With HSE06@PBE, we obtain for cubic CsO4Cl a calculated electronic band gap of 7.48 eV. Calculations on wurtzite MgS with GW (G0W0 from PBE) yield a calculated electronic band gap of 5.13 eV. Calculations on W2BSi in P-6m2 with LDA yield a calculated electronic band gap of 0.00 eV. Calculations on NaCl-type LiH (at 5 GPa) with PBEsol yield a calculated electronic band gap of 2.61 eV. Calculations on rorisite (CaFCl) in P4/nmm with GW (G0W0 from PBEsol) yield a calculated electronic band gap of 8.90 eV. With GW (G0W0 from PBE), we obtain for BAlN2 in P-4m2 a calculated electronic band gap of 4.52 eV. With PBEsol, we obtain for intermetallic RuIrAgMo in P3m1 a calculated electronic band gap of 0.00 eV. Experimentally, RhCuO2 (R-3m) has an optical gap of 1.9 eV (roughly, at an unstated temperature, by diffuse reflectance, on a powder). Calculations on delafossite RhCuO2 with PBEsol yield a calculated electronic band gap of 0.64 eV. In experiments on PbWO4 (I41/a), the band gap is 3.9 eV (scheelite). With rSCAN, we obtain for scheelite-type PbWO4 in I41/a a calculated electronic band gap of 3.40 eV. With r2SCAN, we obtain for intermetallic PtCu2 in Immm a calculated electronic band gap of 0.00 eV. In the lab, InP (F-43m) shows a band gap of 1.3 eV (p-type). Calculations on zinc-blende InP in F-43m (+0.75% uniaxial strain along [001]) with PBEsol yield a calculated electronic band gap of 0.54 eV. As measured, unstrained AlRu (Pm-3m) has a band gap of 0 eV (metallic, no gap). Calculations on CsCl-type AlRu (uniaxial ε_[110] = +1.6%, ε⊥ = 0) with PBEsol yield a calculated electronic band gap of 0.00 eV. As measured, VYO4 (I41/amd) has a band gap of 3.7 eV (phosphor host, Eu activated). Calculations on zircon-type VYO4 with HSE06 yield a calculated electronic band gap of 4.46 eV. Calculations on rhombohedral NbKO3 in R3m with LAK yield a calculated electronic band gap of 3.18 eV. In the lab, CoGe (P213) shows a band gap of 0 eV (metallic, no gap). Calculations on CoGe (cobalt germanide) in Pm-3m with AM05 yield a calculated electronic band gap of 0.00 eV. In experiments on Sr3NSb (Pm-3m), the band gap is 1.15 eV (powder, diffuse reflectance). Calculations on cubic antiperovskite Sr3NSb with PBE0 yield a calculated electronic band gap of 1.63 eV. Calculations on GaInPSb in P4mm (in the unit cell of InGaAsSb) with r2SCAN+D3(BJ) yield a calculated electronic band gap of 0.00 eV. With PBEsol, we obtain for NbMoHfC (niobium molybdenum hafnium carbide) in P-6m2 a calculated electronic band gap of 0.00 eV. In the lab, SiC (β (cubic, 3C), F-43m) at ambient pressure shows a band gap of 2.3 eV. Calculations on 3C-SiC (at 10 GPa) with GW (G0W0 from PBEsol) yield a calculated electronic band gap of 2.22 eV. With PBEsol, we obtain for TiTaNb2N4 in P4mm (on the lattice of HfTaNb2N4) a calculated electronic band gap of 0.00 eV. With GW (G0W0 from PBE), we obtain for YInN2 (yttrium indium nitride) in P-4m2 a calculated electronic band gap of 1.27 eV. Experiment gives AlAs (F-43m) a band gap of 2.16 eV (298 K). With HSE06@PBE, we obtain for AlAs (aluminum arsenide) a calculated electronic band gap of 2.09 eV. Experiment gives InTi2C (P63/mmc) at ambient pressure a band gap of 0 eV (a metal, no gap). Calculations on InTi2C MAX phase (at 10 GPa) with PBE+SOC yield a calculated electronic band gap of 0.00 eV. With HSE06@PBE, we obtain for calcite-type ZnCO3 a calculated electronic band gap of 5.85 eV. Experimentally, GaAs (F-43m) at ambient pressure has a band gap of 1.43 eV (bulk). Calculations on GaAs (gallium arsenide) (at 2 GPa) with GW (G0W0 from PBE) yield a calculated electronic band gap of 1.45 eV. Measurements on unstrained AlCo (Pm-3m) find a band gap of 0 eV (metallic, no gap). Calculations on B2 AlCo (biaxially strained by +2.25% in the (111) plane, cell otherwise fixed) with r2SCAN yield a calculated electronic band gap of 0.00 eV. In the lab, InAs (wurtzite, P63mc) shows a band gap of 0.44 eV (nanostructure, 300 K, polarized photocurrent spectroscopy). Calculations on wurtzite InAs with PBEsol+D3(BJ) yield a calculated electronic band gap of 0.00 eV. With TPSS, we obtain for SiSn in P-6m2 ((0001) in-plane biaxial strain of -2.4%) (remark: doubtful: the gap is so narrow that the bands may be crossed or inverted) a calculated electronic band gap of 0.08 eV. In the lab, GaP (F-43m) shows a band gap of 2.26 eV (zinc blende, indirect). With GW (G0W0 from PBE), we obtain for zinc-blende GaP in F-43m a calculated electronic band gap of 1.99 eV. Calculations on Nb4CN3 in P4/mmm with WC yield a calculated electronic band gap of 0.00 eV. With PBEsol, we obtain for Mo2TaWN2 (molybdenum tantalum tungsten nitride) in P4mm a calculated electronic band gap of 0.00 eV. With LDA, we obtain for L12 TaCo3 in Pm-3m a calculated electronic band gap of 0.00 eV.